Calculated properties

At the MEAM (force field) level, MnFeNi6 (P4/mmm) (+2% biaxial strain in the (001) plane, other dimensions held) shows an energy relative to the unstrained cell of 10.58 meV/atom and a mean in-plane stress, positive in tension of 7.154 GPa.
According to PET-OMat-S (machine-learned potential), Pt2ZnSe3 (P-3m1) (remark: without LO-TO splitting) has a top optical phonon of 234 cm-1.
According to r2SCAN meta-GGA, monoclinic NiWO4 (+1% uniaxial strain along [100]) (remark: not the ground state) has a largest spin moment on one atom of 1.648 μB, an energy relative to the unstrained cell of 0.539 meV/atom and a uniaxial stress, positive in tension of 1.642 GPa. Measurements on unstrained NiWO4 (P2/c) find an ordered moment of 2.25 μB (single crystal, for Ni, single-crystal neutron diffraction).
According to AM05, ordered Mg0.75Zn0.25O (Pm-3m) (remark: doubtful: it includes the strain energy of another functional's geometry) has an energy relative to the R3m structure of -66.22 meV/atom.
At the MACE-MPA-0+D3(BJ) (machine-learned potential) level, ZrGeO4 (P-421m) shows a volume of 11 Å³/atom. Experiment gives ZrGeO4 (I41/a) a volume of 10.41 Å³/atom (diffraction).
According to rSCAN, cubic PbHfO3 (Pm-3m) (started as Pm-3m) has an energy of formation of -2.8 eV/atom.
At the DFT (PBE) level, TiSSe (P3m1) shows a density of states within about 0.4 eV of the Fermi level of 0.286 states/eV per atom.
At the PET-OMat-S (machine-learned potential) level, TiCo3Al2 (P-3m1) (remark: without LO-TO splitting) shows a top optical phonon of 341 cm-1.
At the GW (G0W0@PBE) level, Li3As (Fm-3m) shows a calculated band gap of 1.9 eV.
At the WC level, InGaAl2O6 (R3) (+1.2% biaxial strain in the (0001) plane) shows a hole mass (harmonic mean over directions) of 2.333 m_e.
At the DFT-LDA level, AuAg2In3 (Amm2) (+2% uniaxial strain along [100]) shows a longest distance from Au to its first shell of neighbours of 3.246 Å and a mean transverse strain of -0.919 %.
At the CHGNet 0.3.0 (machine-learned potential) level, ordered Zr0.5Ti0.5O2 (I-4m2) (+1.5% uniaxial strain along [001]) (remark: without LO-TO splitting) shows a top optical phonon of 597 cm-1. In the lab, unstrained Zr0.5Ti0.5O2 (zirconium titanate, Zr/Ti disordered, Pbcn) shows a highest zone-centre phonon of 790 cm⁻¹ (powder, Raman spectroscopy).
At the PET-OMAD-S (machine-learned potential) level, YGa2AlN4 (P2/m) (remark: without LO-TO splitting) shows a top optical phonon of 684 cm-1.
According to r2SCAN meta-GGA, Au3In2Ag (C2/m) has a volume of 20 Å³/atom.
According to TASK, ZrCoP (F-43m) has a calculated smallest direct gap of 2.420 eV.
According to MACE-MPA-0 (machine-learned potential), ZrSe2 (I-42d) has a lowest optical phonon at the zone centre (negative if imaginary) of 36.63 cm⁻¹.